Calculated properties

Within r2SCAN, hafnium oxide (HfO2) in C2/m (ε_biax = -0.8% in the (100) plane) is found to have a first-shell O bond distance (max.) of 2.212 Å and a perpendicular strain ε_⊥ along the (100) normal of 0.820 %. LiCuGa2S4 in Fmm2 was studied in PBEsol, where its ΔE relative to the I-4 configuration equals 12.26 meV per atom. Within PET-OMat-S (machine-learned potential), NiAs-type manganese selenide (+2% (0001) biaxial strain, out-of-plane dimension fixed) is found to have a lowest optical phonon frequency at Γ (imaginary shown as negative) of 118.3 cm^-1. Within PBE, ZrO2 in P42/nmc (-1.5% biaxial strain in the (001) plane) (remark: without LO-TO splitting) is found to have a maximum zone-center phonon frequency (no LO-TO splitting) of 651 cm^-1. When unstrained ZrO2 (tetragonal, P42/nmc) is measured, the highest zone-centre phonon is 648 cm⁻¹ (powder, Raman spectroscopy). zirconium silicate (ZrSiO4) in P-4m2 (fixed ZrTiO4 cell) was studied in PBE, where its computed band-gap energy equals 1.0 eV. Experiment gives unstrained ZrSiO4 (body-centred tetragonal, I41/amd) a band gap of 6.5 eV (approximate). Within GW (G0W0 from PBE), aluminum tantalate (AlTaO4) in C2/m (ε_biax = -3.6% in the (001) plane) is found to have a computed lowest direct bandgap of 6.643 eV. Within PBE+D3(BJ), an isolated sheet of antimony telluride (Sb2Te3) is found to have an ionization potential (IP) of 4.8 eV. Within WC, chalcopyrite copper gallium diselenide (P = 6 GPa) is found to have an average volume per atom of 20 Å³ per atom. As measured, CuGaSe2 (I-42d) at ambient pressure has a volume of 21.76 Å³/atom (293 K, diffraction). cubic barium titanate (ε_biax = +2.4% in the (001) plane) was studied in SCAN, where its electron effective mass equals 0.67 mₑ. Experimentally, unstrained BaTiO3 (phase not stated) has an electron mass of 10 m_e (smallest effective mass, slightly oxygen-deficient). Within MACE-MPA-0 (machine-learned potential), ordered AuIn1.25Ga0.75 in P-43m is found to have a polycrystalline longitudinal elastic wave velocity v_l of 2.844 km/s, an isotropic aggregate V_S of 1.225 km/s and a θ_D^el of 144.5 K. SnSi2Ge3 in P3m1 (+2% uniaxial strain along [0001]) was studied in SevenNet-l3i5 (machine-learned potential), where its elastic strain energy equals 2.541 meV per atom and its axial stress under uniaxial loading (tensile positive) equals 1.673 GPa. Within MS2, Y3GaN4 in P3m1 (remark: doubtful: it relaxed to a cell whose proportions differ from the given one's by over 8%) is found to have an average volume per atom of 16 Å³ per atom. Within PBEsol, Ga2AlPAs2 in P3m1 (-0.5% biaxial strain in the (0001) plane) is found to have a computed band-gap energy of 0.8 eV. Within PBE+D3(BJ), Sc2TeSe in P3m1 (-1.6% biaxial strain in the (0001) plane) is found to have an average volume per atom of 23 Å³ per atom. quartz (silica) in P3_221 was studied in r2SCAN, where its low-frequency dielectric constant equals 4. Measurements on it find a static permittivity of 4.5 (hexagonal, at 1 MHz). Within MACE-MPA-0 (machine-learned potential), Ga3P2Sb in P3m1 is found to have a bulk elastic modulus of 65 GPa.